Simulation summary

Mg2Cd4S3Se3 (P3m1), +2% biaxial strain in the (0001) plane; r2SCAN meta-GGA; volume: 26.8 Å³ per atom
rhombohedral Cl6In2Pb (R3); DFT (PBEsol); volume: 28.4 Å³ per atom
AuCuGa2O4 (P-6m2), at 4 GPa; DFT (PBEsol); volume: 11.2 Å³ per atom
cubic CoCrFeSi (F-43m); PET-OMat-S (machine-learned potential); volume: 11.0 Å³ per atom
Cu3Au-type HfPt3; DFT-LDA; volume: 15.5 Å³ per atom [expt.: HfPt3 (P63/mmc): volume 15.83 Å³/atom (diffraction)]
Au2CuAl (P4/mmm); DFT-LDA; volume: 14.7 Å³ per atom
hexagonal BeSeSnTe (P63mc); rVV10; volume: 27.6 Å³ per atom
triclinic AgBr4I2Na2Y (P1); DFT-LDA; volume: 30.7 Å³ per atom
greenockite (cadmium sulphide), +1% uniaxial deformation along [0001]; MACE-MPA-0 (machine-learned potential); volume: 26.4 Å³ per atom [expt.: unstrained CdS (P63mc): volume 25.12 Å³/atom (diffraction)]
tetragonal barium yttrium tantalate; SCAN+rVV10; volume: 14.9 Å³ per atom
hexagonal CFO3RbSr (P-6m2); PET-OMAD-S (machine-learned potential); volume: 16.4 Å³ per atom [expt.: volume 16.65 Å³/atom (293 K, diffraction)]
R-Nb2O5 (C2/m), -1% uniaxial strain along [010]; r2SCAN meta-GGA; volume: 14.0 Å³ per atom [expt.: unstrained Nb2O5 (C2/m): volume 14.64 Å³/atom (diffraction)]